Formula, Symmetry, System, Method, Enthalpy of formation [eV atom⁻¹], measured
rhombohedral ScV4C5 (scandium vanadium carbide), "R-3m, no. 166", -, r²SCAN, -0.55, -
Li3BiS3, R-3, -, r²SCAN, -1.10, -
triclinic Bi1 Br4 Te2, "P-1, no. 2", -, r2SCAN+D4, -0.54, -
monoclinic CaV2O6 (calcium vanadium oxide), "C2/m, no. 12", spin polarisation off, r²SCAN, -2.81, "CaV2O6 (C2/m): formation enthalpy = -2329 kJ/mol (298 K, Kubaschewski's thermochemical tables)"
monoclinic Cu1 Li4 O6 Te1, "C2/m, no. 12", -, r²SCAN, -1.72, -
triclinic Cl1 F5 I2 Si1, "P1, no. 1", -, r2SCAN+D4, -2.05, -
TaVCr, Imma, -, r²SCAN, -0.10, -
orthorhombic CsKPtP2 (cesium potassium platinum phosphide), "Cmcm, no. 63", -, r2SCANh, -0.72, -
monoclinic FeCrBr4 (iron chromium bromide), "Pc, no. 7", -, r2SCAN+U+rVV10, -0.89, -
monoclinic N2 Se3 Tb4, "C2/m, no. 12", -, GGA-PBE, -1.81, -
orthorhombic CeMg2Cd3Zn intermetallic, "Fmm2, no. 42", -, GGA-PBE, -0.17, -
orthorhombic CeFeNi4 intermetallic, "Cmmm, no. 65", -, r²SCAN, -0.26, -
tetragonal CsNa2Mn3As3 (cesium sodium manganese arsenide), "P4/nmm, no. 129", -, r²SCAN, -0.61, -
orthorhombic B1 C1 Mn3, "Cmcm, no. 63", -, r²SCAN, -0.17, -
monoclinic Tl3Ag5Se4 (thallium silver selenide), "Pm, no. 6", spin polarisation off, GGA-PBE, -0.19, -
orthorhombic Nb2V3Si3 (niobium vanadium silicide), "Ibam, no. 72", -, r²SCAN, -0.63, -